DFT results

formula & space group & theory & result & lab value \\
\hline
potassium magnesium scandium sulfide K$_2$MgSc$_2$S$_5$ & R3m, no. 160 & HSE & calculated band gap E$_g$ 2.23 eV & - \\
rubidium scandium fluoride RbSc$_2$F$_7$ & Cmmm, no. 65 & r2SCAN+rVV10 & compression modulus 87 GPa & - \\
lithium magnesium gallium oxide LiMg$_4$GaO$_6$ & C2/m, no. 12 & HSE & enthalpy of formation -2.55 eV per atom & - \\
tungsten technetium chloride WTcCl$_6$ & P-31m, no. 162 & r2SCAN+U+rVV10 & enthalpy of formation -0.98 eV per atom & - \\
magnesium cadmium sulfide Mg$_4$CdS$_5$ & I-4, no. 82 & HSEsol & calculated minimum vertical gap between the valence and conduction bands 3.90 eV; density 2.70 g/cm³; decomposition energy (negative if stable) 50 meV per atom & - \\
WNi$_2$Ir intermetallic & I-4m2, no. 119 & GGA-PBE & calculated band gap E$_g$ 0.00 eV & - \\
barium lanthanum oxide BaLa$_2$O$_4$ & Cc, no. 9 & r2SCAN+rVV10 & enthalpy of formation -3.42 eV per atom & - \\
rubidium potassium oxide RbKO & P4/nmm, no. 129 & r2SCAN+rVV10 & atomic volume 21.5 Å³ per atom & - \\
NaH2PO4·H2O & Pna21 & r²SCAN & enthalpy of formation -1.68 eV per atom & formation enthalpy -438.1 kcal/mol for NaH2PO4(H2O) (298 K) \\
Hg2P2Se6 & C2/c & r2SCAN+rVV10 & atomic volume 25.5 Å³ per atom & volume 25.06 Å³/atom (diffraction) \\
cesium tungsten iodide Cs$_3$W$_2$I$_9$ & R3m, no. 160 & r2SCAN+rVV10 & net magnetic moment μ 0.43 μB/atom & - \\
La2CuAlO6 & R-3 & r²SCAN & atomic volume 11.3 Å³ per atom & - \\